## Zr4SbC2As (P-6m2)
AM05 results
remark: doubtful: the average over energy may be far from the value at the Fermi level itself, and can even change the other way
density of states N(E) averaged over approximately EF ± 0.2 eV: 0.468 states/eV per atom

## CsInTe2 (C2, no. 5)
SOGGA results
direction-averaged hole mass mh (harmonic mean): 0.389 m0

## La2Co4Bi3As (Amm2)
r2SCAN results
remark: without LO-TO splitting
top zone-centre optical mode: 295 cm^-1

## AuPt2Sn (P4/mmm, no. 123)
PET-OMat-S (machine-learned potential) results
elastic stiffness c44: 18.54 GPa
Voigt-Reuss-Hill Poisson ratio ν_VRH: 0.435
longitudinal wave speed cL in a polycrystal: 3.312 km s⁻¹
vt (polycrystal): 1.123 km s⁻¹
elastic Debye temperature θD: 146.4 K

## Ti2CAs (P63/mmc, no. 194)
PBEsol results
remark: without LO-TO splitting
top zone-centre optical mode: 603 cm^-1

## Ti3WNi2 (P4/mmm)
MACE-MPA-0 (machine-learned potential) results
remark: without LO-TO splitting
top zone-centre optical mode: 261 cm^-1

## NaCl-type magnesium telluride
PBEsol results
volume per atom: 25.7 A^3/atom
experiment: MgTe (P63mc): volume = 33.00 Å³/atom (diffraction)

## CsYIn2Br3Cl3 (P1, no. 1)
PBEsol results
volumetric mass density: 3.669 g/cm³
average nearest-neighbor distance: 2.825 angstrom
lattice constant a: 7.189 angstrom
lattice constant b: 7.890 angstrom
c-axis lattice parameter: 8.051 angstrom
average Cl nearest-neighbor distance: 2.622 angstrom